When Tl4Nb2S11 (P-1) is calculated with DFT-PBEsol, the formation energy is -0.6 eV per atom.
We ran SCAN on cubic potassium silicide (K₄Si₂₃) (Pm3̄n) and found that its formation energy is 0.0 eV per atom.
We ran r2SCAN, corrected for spin-orbit coupling on beta-pyrochlore RbOs₂O₆ and found that its formation energy is -1.3 eV per atom.
When Td-WTe₂ is calculated with r2SCAN+D4, the formation energy is -0.1 eV per atom. When it is measured, the formation enthalpy is -38 kJ/mol (single crystal, 298.15 K, fluorine combustion calorimetry).
When orthorhombic FeSO₄ (Pnma) is calculated with DFT-PBE, the formation energy is -1.2 eV per atom. Experimentally, FeSO4 (phase not stated) has a formation enthalpy of -928.4 kJ/mol, or -1.604 eV/atom (298 K).
We ran revPBE+D3 on α-WB (I4₁/amd) and found that its formation energy is -0.5 eV per atom. Experiment gives it a formation enthalpy of -66.1 kJ/mol (tetragonal, 298 K).
When defect chalcopyrite CdGa₂S₄ is calculated with DFT (r2SCAN), the formation energy is -0.8 eV per atom.
We ran LAK on Cs2AgInCl6 double perovskite (Fm-3m) and found that its formation energy is -1.8 eV per atom.
We ran hybrid DFT (HSE06) on monoclinic RbBiGeS₄ (P2₁/c) and found that its formation energy is -0.7 eV per atom.
When pyrite-type PtSb₂ is calculated with revPBE, the formation energy is -0.5 eV per atom. Experimentally, it has a formation enthalpy of -159.6 kJ/mol (powder, high-temperature direct synthesis calorimetry).
When T′-Nd₂CuO₄ is calculated with HSE06+D3, the formation energy is -2.7 eV per atom.
When c-Zr₃N₄ is calculated with BEEF-vdW, the formation energy is -1.4 eV per atom.
We ran r2SCANh on perovskite KCoF3 (Pm-3m) and found that its formation energy is -2.8 eV per atom.
When BaPd(IO3)4 (P1) is calculated with vdW-DF3-opt2, the formation energy is -0.8 eV per atom.
We ran DFT-PBE on scheelite-type EuWO₄ and found that its formation energy is -2.6 eV per atom.
When 6H-B phase of Ba₃NiSb₂O₉ is calculated with r2SCAN+rVV10, corrected for spin-orbit coupling, the formation energy is -2.3 eV per atom.